| Compound | Space group | System | Functional | Remark | Result | measured |
|---|---|---|---|---|---|---|
| GeSb₂Se₂Te₂ | Cm | - | DFT-HSE06 | doubtful: the step to a band edge, which was taken from another method's bands, may not hold here | calculated direct band gap 0.298 eV | - |
| Pb₅S₄Se | C2/m | - | PET-OMat-S (machine-learned potential) | - | minimum optical phonon frequency ω_min at the Γ point (imaginary modes negative) 29.38 cm-1 | - |
| stishovite (O₂Si) | - | (100) surface, slab thickness = 6.3 Å | HSE06@PBE | - | calculated band gap Eg 6.70 eV | bulk O2Si (P42/mnm): optical gap 8.75 eV (single crystal, 290 K, optical absorption threshold) |
| Mo₂W | I4/mmm | (110) surface, slab thickness = 11.1 Å | DFT-PBEsol | - | average nearest-neighbour interatomic distance 2.649 Å; slab thickness d between the centres of the outermost atoms 8.709 Å; minimum interatomic distance 2.621 Å | - |